Q: What does DFT-r2SCAN give for the Ce1 O4 Th1(011̄2) surface (R3̄m)?
A: The γ_surf is 0.9 J m⁻².

Task: estimate the DFT-r2SCAN result for AlV2O4 (Pmma).
Answer: crystallographic density Dx 4.49 g/cm3, E_compound − E_competing phases 33 meV atom⁻¹, cohesive energy (E_coh) 6.27 eV atom⁻¹ and density of states at the Fermi level 0.16 per eV per atom

Task: estimate the r²SCAN+U result for CrWO4 (P21/c).
Answer: shear modulus of elasticity 122 GPa and Young modulus 314 GPa

Q: What does r²SCAN+rVV10 give for B4 Mg2 Na2 Tb3 (P3̄m1)?
A: The shear modulus of elasticity is 23 GPa and the Young modulus is 59 GPa.

Q: What does HSE06+D3 give for Cd5(SH)2S3BrCl (Pmn21)?
A: The computed bandgap is 2.3 eV.

Q: What does r²SCANh give for Mg23 Mo1 O48 Sn1 W7 (P1)?
A: The largest local moment is 0.47 μ_B and the μ0M is 0.00 T.

Task: estimate the r²SCAN+rVV10 result for Ba4Sr4Bi3SbTe2 (C2).
Answer: heat of formation -1.5 eV atom⁻¹

Q: What does an estimate of Ce³⁺'s light (r²SCAN+U ΔSCF and a learned potential's force constants, scaled to measurement) give for BaInI3 (P21/c)?
A: The estimated Ce³⁺ 5d→4f emission energy is 2.78 eV.